DFT results

r2SCAN predicts that rhombohedral ordered PdSe₀.₇₅S₁.₂₅ (R3) (+1.6% biaxial strain in the (0001) plane, other dimensions held) has a theoretical bandgap energy of 0.00 eV.
PBEsol gives orthorhombic BaSrTi₂O₆ (Amm2) (+2.4% shear strain between [010] and [001]) a theoretical bandgap energy of 2.03 eV. When Ba0.5Sr0.5TiO3 (alloy, Pm-3m) is measured, the optical gap is 3.2 eV (film, spin-coated at 8000 rpm on Si, annealed at 850 C, Tauc plot from reflectance).
HSE06 gives trigonal Sc₂AlN₃ (P3̄m1) (+1% uniaxial strain along [11-20]) a theoretical bandgap energy of 1.31 eV.
r2SCAN gives a sheet of NbSnSe4 a theoretical bandgap energy of 0.00 eV.
PBEsol gives hexagonal CaMg₄Hf (P6̄m2) a theoretical bandgap energy of 0.00 eV.
HSEsol predicts that a sheet of ordered Sn₀.₅Ge₀.₅Te has a theoretical bandgap energy of 0.96 eV.
AM05 gives orthorhombic ordered W₀.₂₅Mo₀.₇₅N (Cmce) a theoretical bandgap energy of 0.00 eV.
revTPSS predicts that skutterudite RhSb₃ has a theoretical bandgap energy of 0.00 eV.
vdW-DF-cx predicts that B2 RuGa has a theoretical bandgap energy of 0.00 eV.
PBEsol predicts that a sheet of Li₃Ga₂FeS₆ (remark: not the ground state) has a theoretical bandgap energy of 0.20 eV.
HSE06@PBE gives willemite-II Si₃N₄ a theoretical bandgap energy of 5.56 eV. Experiment gives Si3N4 (amorphous) a band gap of 5.0 eV (298 K).
AM05 gives a sheet of Re2S3Se a theoretical bandgap energy of 0.00 eV.
PBEsol+D3(BJ) predicts that MgCu6Zn (P4/mmm) (-1.6% biaxial strain in the (110) plane) has a theoretical bandgap energy of 0.00 eV.
AM05 gives rhombohedral B₅P₃As₂ (R3m) a theoretical bandgap energy of 0.98 eV.
optB88-vdW predicts that rhombohedral InPO₃ (R3m) (+0.75% uniaxial strain along [11-20]) has a theoretical bandgap energy of 0.86 eV.
r2SCAN predicts that MgZn2O3 (Imm2) (+5.4% shear strain between [001] and [100]) has a theoretical bandgap energy of 1.84 eV. In the lab, MgZn2O3 (alloy, P63mc) shows a band gap of 3.99 eV (film, optical transmission).
GW (G₀W₀@PBEsol) predicts that tetragonal AgLaTiO₄ (I4mm) has a theoretical bandgap energy of 3.15 eV.
HSE06 gives anatase-type ZrO₂ a theoretical bandgap energy of 5.52 eV. In the lab, ZrO2 (P21/c) shows a band gap of 5.5 eV.
r2SCAN0 gives trigonal Hf₂TiS₃Se₃ (P3m1) (+1.2% biaxial strain in the (0001) plane) a theoretical bandgap energy of 1.74 eV.
PBE predicts that tetragonal ordered Na₀.₄Li₀.₆F (I4/mmm) (+3% biaxial strain in the (001) plane) has a theoretical bandgap energy of 6.39 eV.
rVV10 predicts that trigonal Ge₂Au₂Te₅ (P3̄m1) (P-3m1 order with 29% unlike pairs) has a theoretical bandgap energy of 0.00 eV.
RPBE predicts that orthorhombic Cr₃B₄ (Immm) has a theoretical bandgap energy of 0.00 eV. As measured, it has a band gap of 0 eV (metallic, no gap).
PBEsol predicts that tetragonal CSiO₄ (I4₁md) (-1.2% uniaxial strain along [110]) has a theoretical bandgap energy of 4.92 eV.
GFN1-xTB (tight binding) predicts that a sheet of WMoSe4 (+1% biaxial strain in its plane) has a theoretical bandgap energy of 1.52 eV.
r2SCAN predicts that fcc Al (at 4 GPa) has a theoretical bandgap energy of 0.00 eV. In the lab, Al (Fm-3m) at ambient pressure shows a band gap of 0 eV (a metal, no gap).
PBE0@PBE gives hexagonal WSeTe (P6̄m2) a theoretical bandgap energy of 1.77 eV.
GLLB-SC gives trigonal ordered In₀.₅Al₀.₅Sb (P3m1) a theoretical bandgap energy of 0.90 eV.
PBE+D3(BJ) predicts that InS (R3m) (on the lattice of InSe) has a theoretical bandgap energy of 0.40 eV. When unstrained InS (Pnnm) is measured, the band gap is 1.9 eV (single crystal, 300 K, optical measurements).
HSE06@PBE gives LaOI (P4/nmm) a theoretical bandgap energy of 5.13 eV. Experiment gives it an optical gap of 4.82 eV (powder, diffuse reflectance edge).
PBE predicts that VMoN2 (P4/mmm) (at 9 GPa) has a theoretical bandgap energy of 0.00 eV.
GLLB-SC gives Cs2CdPbBr6 (P4/mmm) (+3% biaxial strain in the (100) plane, other dimensions held) a theoretical bandgap energy of 1.63 eV.
HSE06 gives 4H-SiC (P6₃mc) (+0.8% uniaxial strain along [1-100]) a theoretical bandgap energy of 3.15 eV. As measured, unstrained SiC (4H, P63mc) has a band gap of 3.3 eV.